DFT results

| crystal | space group | system | theory | V/N [Å³ per atom] | experimental value |
|---|---|---|---|---|---|
| FePt2Ni | #123 | (001) plane strained biaxially by +0.75% | PET-OMat-S (machine-learned potential) | 13.8 | - |
| C12H11Cl3CoN6 | #2 | at p = 2 GPa | r²SCAN+D3(BJ) | 10.4 | C12H11Cl3CoN6 (P-1) at ambient pressure: volume 11.87 Å³/atom (100 K, diffraction) |
| SrMoPO2 | #123 | - | DFT-PBEsol | 15.3 | - |
| α-YDS | - | +0.5% strain applied along the [001] axis | DFT (r2SCAN) | 12.0 | unstrained Y2Si2O7 (P-1): volume 11.89 Å³/atom (diffraction) |
| Ca2CuF8 | C2/m | - | SevenNet-l3i5 (machine-learned potential) | 13.6 | - |
| ZrGa2-type TiAl2 | - | at p = 4.5 GPa | DFT-PBEsol | 15.0 | TiAl2 (Cmmm) at ambient pressure: volume 16.09 Å³/atom (diffraction) |
| PS2 | #12 | - | r²SCAN+D3(BJ) | 21.1 | - |
| Mo4Al | #87 | - | EAM (force field) | 16.0 | - |